WTa$_{4}$N$_{5}$ (space group P$\bar{6}$m2, no. 187) by rSCAN → density of states within about 0.2 eV of the Fermi level 0.217 states/eV per atom
BaPbZr2O6 (space group Pmm2), +1% uniaxial strain along [001], other dimensions held by GGA-PBEsol → mean distance to the nearest neighbour 2.164 Å, shortest distance from Zr to its first shell of neighbours 2.005 Å, longest distance from Zr to its first shell of neighbours 2.196 Å
ordered K$_{2}$LiAs$_{0.5}$P$_{0.5}$ (space group Amm2, no. 38), -1.5% biaxial strain in the (001) plane by GGA-PBE → lattice constant a 5.848 Å, lattice constant b 9.878 Å, lattice constant c 8.096 Å, density 1.961 g/cm³, mean distance to the nearest neighbour 2.876 Å, shortest distance from Li to its first shell of neighbours 2.397 Å
ZrPtP2Cl2 (space group Pm), +1% uniaxial strain along [100] by PBE+D3(BJ) → energy relative to the unstrained cell 0.438 meV/atom, uniaxial stress, positive in tension 0.648 GPa
Hf3SSe5 (space group R3), +0.5% biaxial strain in the (0001) plane by optB88-vdW → electron effective mass 0.52 m_e
Ti$_{3}$SrBa$_{2}$O$_{9}$ (space group P4mm, no. 99), +1.6% biaxial strain in the (001) plane by rigid-ion Morse (force field) (remark: doubtful) → volume 12.8 Å³/atom
Ga2PSb (space group P-4m2) by SevenNet-l3i5 (machine-learned potential) → volume 24.9 Å³/atom
monoclinic InSe (space group C2/m), +2.25% uniaxial strain along [010], other dimensions held by PBE+D3(BJ) → energy relative to the unstrained cell 2.897 meV/atom, uniaxial stress, positive in tension 1.585 GPa
MnP-type NiSi (space group Pnma), at 1.5 GPa by GGA-PBEsol → lattice constant a 5.102 Å, lattice constant b 3.348 Å, lattice constant c 5.484 Å, density 6.152 g/cm³, mean distance to the nearest neighbour 2.261 Å, shortest distance from Ni to its first shell of neighbours 2.261 Å [measured: NiSi (B31 (MnP type), Pnma) at ambient pressure: density 5.86 g/cm³; NiSi (orthorhombic Pnma): a = 5.178, b = 3.331 Å (Pnma setting, powder XRD, on the paper's own axes)]
ordered Fe$_{2}$Al$_{0.5}$Ga$_{0.5}$O$_{4}$ (space group F$\bar{4}$3m, no. 216) by r²SCAN → volume 10.3 Å³/atom
InHf (space group Pm$\bar{3}$m, no. 221) by GGA-PBEsol → volume 21.2 Å³/atom
B2 RuAl by GGA-PBE → density of states within about 0.2 eV of the Fermi level 0.824 states/eV per atom, mean Fermi velocity 5.374 10⁵ m/s
rock-salt AgCl (space group Fm-3m), +4.5% shear strain between [001] and [110] by GGA-PBE → electron effective mass 0.27 m_e [measured: unstrained AgCl (Fm-3m): electron mass 0.43 m_e]
cubic Ag$_{2}$O (space group Pn$\bar{3}$m, no. 224), +0.8% biaxial strain in the (001) plane by MACE-MPA-0+D3(BJ) (machine-learned potential) → energy relative to the unstrained cell 0.038 meV/atom, mean in-plane stress, positive in tension 0.043 GPa
PdS$_{2}$ (space group Pa$\bar{3}$, no. 205), on the lattice of PdSe2 by GGA-PBEsol (remark: without LO-TO splitting) → highest zone-center phonon 424 cm-1 [measured: PdS2 (Pbca): highest zone-centre phonon 482 cm⁻¹ (film, 10 nm, polarized Raman)]
TiSiC$_{2}$ (space group P3m1, no. 156) by GGA-PBE → computed smallest direct gap 1.365 eV